| crystal | space group | system | functional | result | expt. |
|---|---|---|---|---|---|
| La2IrSi3 | P6/mmm | - | DFT-r2SCAN | mass density 7.05 g/cm³; E_compound − E_competing phases -48 meV/atom; cohesive energy per atom 5.82 eV atom⁻¹; DOS at the Fermi level 0.33 per eV per atom | - |
| TiSeS | P3m1 | - | r2SCAN+rVV10 | E_f -1.41 eV atom⁻¹ | - |
| MoTe2 | R3m | gap: HSE06, wavelength: 2000, thickness: 500 | an independent-particle absorption spectrum (r2SCAN, shifted to HSE06's gap) | computed energy of the absorption threshold above the fundamental gap 0.74 eV; refractive index at a wavelength of 2000 nm 4.14; optical birefringence at 2000 nm 0.592 | MoTe2 (2H, P63/mmc): refractive index = 4.84 (at 1550 nm, in the basal plane, spectroscopic ellipsometry); MoTe2 (P63/mmc): size of the birefringence = 1.54 (roughly, negative, for light of 1,550 nm, by spectroscopic ellipsometry, on exfoliated multilayer flakes) |
| TiPtO4(100) slab | Cmmm | - | DFT-r2SCAN | specific surface energy 1.48 J/m2 | - |
| SnCdAsP(010) slab | I212121 | - | r2SCAN+rVV10 | specific surface energy 0.79 J/m2 | - |
| α-Ta5Si3(110) slab | I4/mcm | - | DFT-r2SCAN | specific surface energy 2.81 J/m2 | - |
| BC2P | I-42d | temperature: 300, grain: 20 | DFT-r2SCAN | r2SCAN Boltzmann-transport lattice thermal conductivity κl along the best-conducting direction at 300 K 408.42 W/m·K; Tr(κL)/3 of the isotopically pure material at 300 K (BTE, r2SCAN functional) 431.97 W/m·K; relative weight of four-phonon processes in the scattering of heat-conducting phonons at 300 K (r2SCAN Boltzmann transport) 0.8 %; r2SCAN BTE mean free path Λ50 at 50% thermal conductivity accumulation at 300 K 513.7 nm; lattice thermal conductivity along the a axis at 300 K from the Boltzmann transport equation with r2SCAN 387.58 W/m·K; lattice thermal conductivity along the b axis at 300 K (BTE, r2SCAN) 387.58 W/m·K | - |
| Sn2PbS5 | Pnma | - | DFT-HSE06 | computed bandgap 1.13 eV | - |